Computed values

Formula, Symmetry, Case, Method, Remark, Result, measured
rhombohedral CoAgCu3, #160, -, MACE-MPA-0 (machine-learned potential), without LO-TO splitting, highest-frequency Γ mode without LO–TO splitting 226 cm^-1, -
cubic Cs2SrCaI6, #225, -, r²SCAN, doubtful, mh* (harmonic average over directions) 1.157 m_0, -
tetragonal CoPt2Ni, #123, -, PBEsol, -, formation enthalpy -0.07 eV atom⁻¹, -
Ta2Fe2Ir3Rh, Fmmm, -, PBEsol, -, bulk modulus 286 GPa, -
Ti5Ru, Cmmm, -, r²SCAN, -, V/N 16.2 Å3/atom, -
cubic Mo7Ir, #200, -, PET-MAD-S 1.6 (machine-learned potential), -, softest optical mode frequency at q = 0 (negative if unstable) 109.2 cm^-1, -
tetragonal LiNa2BN2, #139, -, PBEsol, -, electron effective mass 0.48 m_0, -
InBr2Cl, C2, -, r2SCAN+D3(BJ), -, highest zone-center phonon frequency of the computed cell 258.4 cm^-1; mixing energy relative to InCl3 and InBr3 in the C2/m structure 2.275 meV per atom, -
rhombohedral PdPt2Te6, #148, -, PBEsol, -, formation enthalpy -0.40 eV atom⁻¹, -
cubic nickel disilicide, #225, "-2.25% biaxial strain in the (110) plane, other dimensions held", HISS, without LO-TO splitting, highest-frequency Γ mode without LO–TO splitting 390 cm^-1, -
β-cristobalite SiO2, I-42d, "+4.5% biaxial strain in the (110) plane, other dimensions held", non-SCC DFTB (tight binding), without LO-TO splitting, highest-frequency Γ mode without LO–TO splitting 1191 cm^-1, "unstrained SiO2 (rutile (stishovite), P42/mnm): highest zone-centre phonon = 967 cm⁻¹ (Raman scattering)"
orthorhombic TaVMn2, #65, -, r²SCAN, -, V/N 12.9 Å3/atom, -
monoclinic ZrTi3Si4, #8, -, MACE-MPA-0 (machine-learned potential), -, V/N 15.6 Å3/atom, -
rock-salt TlBr, Fm-3m, -, HSE06, without LO-TO splitting, highest-frequency Γ mode without LO–TO splitting 48 cm^-1, TlBr (Pm-3m): zone-centre TO phonon = 43 cm⁻¹ (table mostly at 300 K)
GeIn2S2Te2, R3m, -, optB88-vdW, -, formation enthalpy -0.43 eV atom⁻¹, -
trigonal BaPdAsO6, #149, -, PBEsol, -, softest optical mode frequency at q = 0 (negative if unstable) 90.36 cm^-1, -
rhombohedral RaBaSe2, #166, -, PBEsol, -, formation enthalpy -1.99 eV atom⁻¹, -
tetragonal Nb5W3, #123, -, PET-OMAD-S (machine-learned potential), -, bulk modulus 193 GPa, -
LaZrAs2, R-3m, -, r²SCAN, -, V/N 24.3 Å3/atom, -
orthorhombic strontium trisulfide, #41, -, PET-OMAD-S (machine-learned potential), -, softest optical mode frequency at q = 0 (negative if unstable) 24.20 cm^-1, -
hexagonal BaZnSi, #194, -, MACE-MPA-0 (machine-learned potential), -, V/N 27.4 Å3/atom, volume = 26.90 Å³/atom (diffraction)
CaMgS2, P4/mmm, -, r²SCAN, -, V/N 20.6 Å3/atom, -
rhombohedral Zn5S2Se2Te, #160, +1.5% biaxial strain in the (10-10) plane, r²SCAN, -, V/N 23.0 Å3/atom, -
tetragonal Fe4RuIrAl6, #139, -, rev-vdW-DF2, -, electronic DOS in a window of about ±0.4 eV centered on the Fermi energy 0.888 states/eV per atom; degree of spin polarisation around EF -47.49 %; largest atomic spin magnetic moment 0.759 μB, -
trigonal scandium oxysulfide, #164, -4.5% uniaxial strain along [0001], r²SCAN, -, unit-cell parameter a 3.589 Å; c-axis lattice parameter 5.986 Å; calculated density 3.829 g/cm^3; average nearest-neighbour interatomic distance 2.198 Å; shortest Sc–neighbor distance in the first coordination shell 2.076 Å; longest Sc–neighbour distance in the first coordination sphere 2.131 Å, -
Heusler MnCo2Si, #225, +1% biaxial strain in the (001) plane, HSE06, -, V/N 11.1 Å3/atom, unstrained MnCo2Si (Fm-3m): volume = 11.09 Å³/atom (diffraction)
tetragonal Sr2LaNbO6, #87, -, SevenNet-l3i5 (machine-learned potential), -, softest optical mode frequency at q = 0 (negative if unstable) -132.2 cm^-1, -
Sc2ZrAg3, P4/mmm, -, r²SCAN, -, "electronic DOS in a window of about ±0.2 eV centered on the Fermi energy 0.970 states/eV per atom; directionally averaged bare plasma frequency 4.450 eV; free-carrier plasma energy in the ab plane 4.612 eV; c-axis Drude plasma frequency 4.106 eV; product of resistivity and electron mean free path, averaged over directions 10.10 10⁻¹⁶ Ω m²; ρ0λ within the basal plane 9.300 10⁻¹⁶ Ω m²", -
Nb4SiCN2, Pmm2, -, HSE06, -, formation enthalpy -0.47 eV atom⁻¹, -
wurtzite silicon carbide, -, "+2.4% biaxial strain in the (11-20) plane, other dimensions held", LDA, -, theoretical band-gap energy 2.06 eV, "unstrained SiC (2H, P63mc): band gap = 3.2 eV"
rhombohedral HgHfCl6, #148, -, HSE06, -, theoretical band-gap energy 3.45 eV, -
trigonal HgZn3Te4, #156, -, PET-OMAD-S (machine-learned potential), -, V/N 29.6 Å3/atom, -